Calculated properties

crystal & space group & case & theory & remark & result & observed \\
\hline
1T-TiTe2 & P-3m1 & sheet, 5 layers & PBE+D3(BJ) & - & electronic DOS in a window of about ±0.2 eV centered on the Fermi energy 0.484 states/eV per atom & - \\
CaPd$_{2}$As$_{2}$ & I4/mmm & - & revPBE & - & electronic DOS in a window of about ±0.2 eV centered on the Fermi energy 0.383 states/eV per atom & - \\
Nb & Im$\bar{3}$m & (1 1 1) surface plane, 8.5 Å thin film & PBEsol & - & electronic DOS in a window of about ±0.2 eV centered on the Fermi energy 1.294 states/eV per atom & - \\
MnFePdSi & F-43m & (110) surface, 8.2 Å film & PBEsol & - & electronic DOS in a window of about ±0.2 eV centered on the Fermi energy 0.722 states/eV per atom; spin polarisation near the Fermi level 13.52 %; largest local magnetic moment (spin contribution) 3.542 μ_B & - \\
Ni2MnIn & Fm-3m & - & PBE & - & electronic DOS in a window of about ±0.2 eV centered on the Fermi energy 0.691 states/eV per atom; average electron speed at the Fermi level 4.627 10⁵ m/s; spin polarisation near the Fermi level -34.60 %; largest local magnetic moment (spin contribution) 3.465 μ_B & ordered moment = 3.7 μB (for Mn, 15 K, XMCD) \\
WRuO$_{4}$ & Cmmm & (0 1 0) surface plane, 3.4 Å thin film & PBEsol & - & electronic DOS in a window of about ±0.2 eV centered on the Fermi energy 1.083 states/eV per atom & - \\
Hf5CN4 & I4/m & - & PBE & - & electronic DOS in a window of about ±0.2 eV centered on the Fermi energy 0.273 states/eV per atom & - \\
CuSe$_{2}$ & Pnnm & (0 1 0) surface plane, 9.2 Å thin film & PBEsol & - & electronic DOS in a window of about ±0.2 eV centered on the Fermi energy 0.478 states/eV per atom & - \\
Ir$_{2}$GaPb & P$\bar{6}$m2 & (11$\bar{2}$0) surface plane, 5.9 Å thin film & optB88-vdW & - & electronic DOS in a window of about ±0.2 eV centered on the Fermi energy 1.077 states/eV per atom & - \\
Mn2RuGe & Ama2 & (100) surface, 4.1 Å film & PBE & - & electronic DOS in a window of about ±0.2 eV centered on the Fermi energy 1.002 states/eV per atom; spin polarisation near the Fermi level -8.09 %; largest local magnetic moment (spin contribution) 2.788 μ_B & - \\
PtAsBr & P3m1 & - & PBE & doubtful & electronic DOS in a window of about ±0.2 eV centered on the Fermi energy 0.105 states/eV per atom & - \\
IrCo$_{5}$ & Cmmm & - & PBEsol & - & electronic DOS in a window of about ±0.2 eV centered on the Fermi energy 1.438 states/eV per atom; spin polarisation near the Fermi level -29.15 %; largest local magnetic moment (spin contribution) 1.527 μ_B & - \\
TiCu & P$\bar{6}$m2 & - & PBE & - & electronic DOS in a window of about ±0.2 eV centered on the Fermi energy 1.085 states/eV per atom; average electron speed at the Fermi level 2.904 10⁵ m/s & - \\
ThCd$_{3}$ & P6$_{3}$/mmc & (0001) surface plane, 9.8 Å thin film & optB86b-vdW & doubtful & electronic DOS in a window of about ±0.2 eV centered on the Fermi energy 0.726 states/eV per atom & - \\
LaNi$_{2}$SnSi & I4mm & - & LDA & - & electronic DOS in a window of about ±0.2 eV centered on the Fermi energy 0.776 states/eV per atom & - \\
LiRh2As & Fm-3m & (110) surface, 10.3 Å film & PBEsol & - & electronic DOS in a window of about ±0.2 eV centered on the Fermi energy 0.426 states/eV per atom & - \\
ZrTiSe2Te2 & Pm & sheet, 2 layers & optB88-vdW & doubtful & electronic DOS in a window of about ±0.2 eV centered on the Fermi energy 0.294 states/eV per atom & - \\
orthorhombic MnP & Pnma & (001) surface, 5.8 Å film & PBE & - & electronic DOS in a window of about ±0.2 eV centered on the Fermi energy 0.806 states/eV per atom; spin polarisation near the Fermi level -34.85 %; largest local magnetic moment (spin contribution) 2.341 μ_B & - \\
Zr$_{3}$CN$_{2}$ & P$\bar{3}$m1 & (10$\bar{1}$0) surface plane, 8.5 Å thin film & PBEsol & - & electronic DOS in a window of about ±0.2 eV centered on the Fermi energy 0.335 states/eV per atom & - \\
TiNiGe$_{2}$ & Pmn2$_{1}$ & (1 0 0) surface plane, 5.8 Å thin film & PBEsol & - & electronic DOS in a window of about ±0.2 eV centered on the Fermi energy 0.782 states/eV per atom & - \\
TiTaC$_{2}$ & P4/mmm & (1 1 0) surface plane, 11.0 Å thin film & r2SCAN & - & electronic DOS in a window of about ±0.2 eV centered on the Fermi energy 0.295 states/eV per atom & - \\
Ni2In3 & P-3m1 & (0001) surface, 5.3 Å film & PBEsol & - & electronic DOS in a window of about ±0.2 eV centered on the Fermi energy 0.623 states/eV per atom & - \\
Ag & C2/m & (1 0 0) surface plane, 10.3 Å thin film & PBEsol & - & electronic DOS in a window of about ±0.2 eV centered on the Fermi energy 0.279 states/eV per atom & - \\
HfCoNiSi$_{2}$ & I$\bar{4}$m2 & (1 0 0) surface plane, 7.4 Å thin film & PBEsol & doubtful: the average over energy may be far from the value at the Fermi level itself, and can even change the other way & electronic DOS in a window of about ±0.2 eV centered on the Fermi energy 0.746 states/eV per atom & - \\